HSE06 run on Ca3LaSbTe3 in P4/mmm finished: calculated minimum direct band gap = 0.49 eV
PBE run on zirconium diphosphide in Pa-3 finished: ΔH_f = -0.5 eV per atom
r2SCAN+rVV10 run on CaSc2I6 in P312 finished: cell volume per atom = 36 Å3/atom
r2SCAN run on yttrium monohydride in Fm-3m finished: magnetization M = 0.0 μB per atom
PBEsol+U+V (U and V by linear response) run on MgV3O4 in C2/m, element: V finished: largest atomic magnetic moment from PBEsol+U+V = 2.25 μ_B
r2SCAN run on strontium metatantalate in Pnma finished: ΔH_f = -3.3 eV per atom
r2SCAN run on epsilon-Bi2O3 in Pccn finished: cell volume per atom = 18 Å3/atom [observed: volume = 17.62 Å³/atom (293 K, diffraction)]
HSE06 run on Tl₃SbS₃ in R3m finished: calculated electronic band gap = 1.0 eV [observed: band gap = 1.48 eV (direct)]
r2SCAN run on Ba7Hf2O11 in I4/mmm finished: magnetization M = 0.0 μB per atom
PBE run on LaAlS₃ (lanthanum aluminum sulfide) in Pnma finished: crystallographic density D_x = 4.17 g/cm^3, signed distance to the hull of all other phases (positive above) = 50 meV atom⁻¹, E_coh = 4.99 eV per atom
r2SCAN+rVV10 run on Pd₂HgSb₂ (palladium mercury antimonide) in P3m1, no spin finished: cell volume per atom = 22 Å3/atom
r2SCAN run on Sm₅Bi₃ intermetallic in P6₃/mcm (remark: 4f moments left out) finished: magnetization M = 0.1 μB per atom
r2SCAN run on K₄Fe₃RuO₈ (potassium iron ruthenium oxide) in P-4 finished: crystallographic density D_x = 3.56 g/cm^3, signed distance to the hull of all other phases (positive above) = 104 meV atom⁻¹, E_coh = 4.48 eV per atom
HSE06 run on Ba₂NCl in R-3m finished: ΔH_f = -1.4 eV per atom
r2SCAN+U run on NiMnSb₂O₈ in Imm2 finished: crystallographic density D_x = 6.25 g/cm^3
r2SCAN run on rubidium orthovanadate in Pmn2₁ finished: crystallographic density D_x = 3.62 g/cm^3, signed distance to the hull of all other phases (positive above) = 56 meV atom⁻¹, E_coh = 4.58 eV per atom